Calculated properties

1. HfTiGe2Si2 in F222, (110) surface, 4.4 Å film: GGA-PBEsol average DOS within approximately ±0.2 eV of the Fermi level 0.616 states/eV per atom
2. Mg3P2 in P-3m1: LAK (remark: doubtful: it includes the strain energy of another functional's geometry) heat of formation -0.72 eV/atom [lab value: Mg3P2 (Ia-3): formation enthalpy = -464.6 kJ/mol (298 K, relative to white phosphorus)]
3. zirconium nitride in Cmcm, #63, neutral Zr vacancy defect (Vac_Zr), +2.25% biaxial (10-10) strain, 32-atom supercell, Zr-rich conditions: LAK (remark: doubtful: it includes the strain energy of another functional's geometry) energy of formation 3.63 eV
4. SnGe2Si5C4 in Pm: r²SCAN (remark: doubtful: the cell and its end members may not have kept one structure) mixing enthalpy with respect to Pm Ge3Si5C4 and Pm Sn3Si5C4 11.03 meV/atom
5. güggenite (MgCu2O3), (010) surface, slab thickness = 9.5 Å: GGA-PBE average DOS within approximately ±0.2 eV of the Fermi level 0.421 states/eV per atom, largest single-site spin moment (m_max) 0.363 Bohr magnetons
6. SnSi2Ge3 in Imm2, #44, neutral Ge vacancy defect (Vac_Ge) (next to 2 Ge and 2 Sn), 30-atom supercell: GGA-PBE mean outward relaxation of the nearest neighbours around the defect -0.374 angstrom, greatest distance moved by any host atom 0.504 angstrom
7. In3P2Sb(010) in Imm2, #44, slab thickness = 6.4 Å: rSCAN electron affinity 4.48 eV
8. BiMnO3 in R3c: GGA-PBEsol heat of formation -1.47 eV/atom
9. BiSbS3 in Cm, #8, atomically thin sheet, 1L: PET-MAD-S 1.6+D3(BJ) (machine-learned potential) cleaving energy 0.27 J/m²
10. GeSiC(11-20) in P3m1, #156, slab thickness = 8.3 Å: GGA-PBEsol average DOS within approximately ±0.2 eV of the Fermi level 0.262 states/eV per atom
11. L12 Fe3Ni(111) in Pm-3m, #221, slab thickness = 4.0 Å: LDA work function 4.72 eV
12. BaSi6N8 in Imm2, #44, S at the N position (S_N) (site 3 of 3), 1 in every 16 substituted: GGA-PBE cell length a 8.058 angstrom, b lattice parameter 9.542 angstrom, length of lattice vector c 4.937 angstrom, avg. dopant–NN distance (2 neighbors) 2.127 angstrom, volume change per atom 2.638 %
13. silver chromium disulfide in R3m, #160, neutral antisite Ag on the S sublattice (Ag_S) (6-fold site), 28-atom supercell: GGA-PBEsol (remark: doubtful: the moment doesn't fit the electron count, so bands are partly filled on this k-mesh) calculated widest band gap in the vicinity of the Fermi level 0.503 eV, calculated energy separation between the highest filled and lowest empty states 0.000 eV
14. Al4P3As in Cm, (010) surface, 7.9 Å film: PW91 IP 5.58 eV
15. hexagonal zinc sulfide(11-20), slab thickness = 7.6 Å: PBEsol+D3(BJ) electron affinity 3.50 eV [lab value: ZnS (zincblende, F-43m): electron affinity = 3.9 eV]
16. L12 Fe3Pt in Pm-3m, #221: GGA-PBE average DOS within approximately ±0.2 eV of the Fermi level 1.107 states/eV per atom, DOS spin polarization near EF -63.44 %, largest single-site spin moment (m_max) 2.729 Bohr magnetons [lab value: ordered moment = 2.7 μB (Cu3Au type, for Fe, 4.2 K, atomically ordered)]
17. TiBrCl in P4/nmm, neutral Ti-on-Br antisite, 24-atom cell, from the pure elements: RPBE (remark: doubtful: it includes the strain energy of another functional's geometry) energy of formation 3.88 eV
18. strontium magnesium tungstate(100) in I4/m, #87, slab thickness = 5.6 Å: GGA-PBEsol electron affinity 2.22 eV
19. Cu4OS in P-43m: PBE+U electron band mass 0.50 mₑ
20. ordered W0.5Mo0.5Si2(100) in C2/m, #12, slab thickness = 3.9 Å: GGA-PBEsol E_surf 2.65 J/m²
21. LiGa3 in Pm-3m, #221: GGA-PBE volume 17.0 Å^3/atom
22. ordered Mg0.5Zn0.5O(010) in C2/m, #12, slab thickness = 4.5 Å: vdW-DF-cx calculated minimum vertical band gap 0.292 eV [lab value: Mg0.5Zn0.5O (alloy, P63mc): band gap = 4.5 eV (film)]
23. GeSiN2O(010) in Cm, #8, slab thickness = 9.0 Å: GGA-PBE average nearest-neighbor distance ⟨dNN⟩ 1.699 angstrom, film thickness (nucleus to nucleus) 8.611 angstrom, separation of the closest pair of atoms 1.629 angstrom
24. beta-gallium telluride, atomically thin sheet, 3 monolayers: PBE+D3(BJ) IP 4.70 eV [lab value: GaTe (C2/m): ionisation energy = 4.95 eV]